crystal & symmetry & system & experimental value & theory & result \\
\hline
hexagonal La-Ag-Pb compound La5AgPb3 & P6_3/mcm & - & a = 9.774, c = 6.89 Å (powder X-ray diffraction) & DFT (r2SCAN) & lattice parameter a 9.839 angstrom; c-axis length 7.001 angstrom; density 8.057 g/cc; mean nearest-neighbor separation 3.301 angstrom; minimum first-shell distance around La 3.186 angstrom; distance from La to its farthest first-shell neighbor 3.657 angstrom \\
half-Heusler CePdBi & - & - & a = 6.818 Å (powder, X-ray diffraction) & DFT (PBE) & lattice parameter a 6.864 angstrom; density 9.355 g/cc; mean nearest-neighbor separation 2.972 angstrom \\
orthorhombic rubidium ruthenium germanide RbRu2Ge2 & Fddd & (100) in-plane biaxial strain of +2% & - & DFT (PBE) & lattice parameter a 6.597 angstrom; b-axis lattice constant 10.84 angstrom; c-axis length 12.62 angstrom; density 6.373 g/cc; mean nearest-neighbor separation 2.644 angstrom; minimum first-shell distance around Ru 2.428 angstrom \\
orthorhombic Al3P2As & C222 & (001) in-plane biaxial strain of +2.4% & - & DFT (PBEsol) & lattice parameter a 5.673 angstrom; b-axis lattice constant 17.01 angstrom; c-axis length 5.399 angstrom; density 2.777 g/cc; mean nearest-neighbor separation 2.405 angstrom; minimum first-shell distance around Al 2.392 angstrom \\
orthorhombic Co-Al compound CoAl2 & Cmmm & external pressure of 15 GPa & - & DFT (LDA) & lattice parameter a 3.997 angstrom; b-axis lattice constant 11.88 angstrom; c-axis length 2.853 angstrom; density 5.534 g/cc; mean nearest-neighbor separation 2.392 angstrom; minimum first-shell distance around Co 2.374 angstrom \\
orthorhombic Nb-Co-Cu compound NbCoCu & Imma & (001) in-plane biaxial strain of -0.8% & - & DFT (PBEsol) & lattice parameter a 4.641 angstrom; b-axis lattice constant 4.804 angstrom; c-axis length 6.812 angstrom; density 9.420 g/cc; mean nearest-neighbor separation 2.485 angstrom; minimum first-shell distance around Cu 2.320 angstrom \\
Cd2SeTe & P3m1 & -1.5% biaxial strain in the (0001) plane & - & DFT (PBE) & lattice parameter a 4.464 angstrom; c-axis length 7.506 angstrom; density 5.530 g/cc; mean nearest-neighbor separation 2.720 angstrom; minimum first-shell distance around Cd 2.680 angstrom; distance from Cd to its farthest first-shell neighbor 2.862 angstrom \\
TaO2F & P4/mmm & - & - & DFT (r2SCAN) & lattice parameter a 3.861 angstrom; c-axis length 4.071 angstrom; density 6.346 g/cc; mean nearest-neighbor separation 1.957 angstrom \\